YVO3 in Imma by DFT-HSE06 -> largest sphere-integrated V moment magnitude 1.50 μ_B [experiment: YVO3 (low-temperature perovskite phase (below 75 K), Pnma): ordered moment 1.72 μB (single crystal, for V, neutron diffraction magnetic refinement)]
CsZnMnCl5 in C2/c by DFT-HSE06 -> largest sphere-integrated Mn moment magnitude 4.43 μ_B
TlPt(SO4)2 in C2/m by DFT-HSE06 -> largest sphere-integrated Pt moment magnitude 0.57 μ_B
BeInVF6 in P1 by DFT-HSE06 -> largest sphere-integrated V moment magnitude 1.49 μ_B